Calculated properties

Crystal & Symmetry & System & Functional & Remark & Result & lab value \\
\hline
Tl2HCl & P4/mmm & - & OFR2 & - & average volume per atom 27.5 Å3/atom & - \\
CsGeO6Cl & P312 & -1.6% uniaxial strain along [11-20] & optB88-vdW & - & me* 0.67 m_e & - \\
Ag2Cu3Rh & Amm2 & - & r2SCAN meta-GGA & - & average volume per atom 13.8 Å3/atom & - \\
CuMo14Nb & Cmmm & P = 8 GPa & HLE17 & - & electronic DOS in a window of about ±0.4 eV centered on the Fermi energy 0.774 states/eV per atom & - \\
GaHg2LiSe4 & I-4 & - & DFT (PBEsol) & doubtful & static dielectric constant 15.7 & - \\
hafnium dioxide (HfO2) & Pbcn & +1.5% [001] uniaxial strain & GLLB-SC & doubtful & hole effective mass mh* harmonically averaged over directions 1.888 m_e & - \\
niobium(II) oxide (NbO) & P4/nmm & - & vdW-DF3-opt2 & - & average volume per atom 11.6 Å3/atom & NbO (Pm-3m): volume 12.44 Å³/atom (diffraction) \\
N2STe2Y4 & C2/m & -1.6% [001] uniaxial strain & SG4 & - & calculated energy gap 0.67 eV & - \\
Hf2TiRu & P4/mmm & +1.5% biaxial strain in the (001) plane & HSE06 hybrid DFT & - & electronic DOS in a window of about ±0.2 eV centered on the Fermi energy 0.867 states/eV per atom; mean carrier speed at the Fermi energy 4.031 10⁵ m/s & - \\
Cs3K2AuAs2 & R-3m & - & r2SCAN meta-GGA & - & E_f -0.56 eV per atom & - \\
AuBa5Zn4 & P4/mmm & +1.5% [100] uniaxial strain & HSE06 hybrid DFT & - & calculated energy gap 0.00 eV & - \\
Bi3Cu2PSn2 & C2 & - & HSE06 hybrid DFT & doubtful: it includes the strain energy of another functional's geometry & E_f 0.09 eV per atom & - \\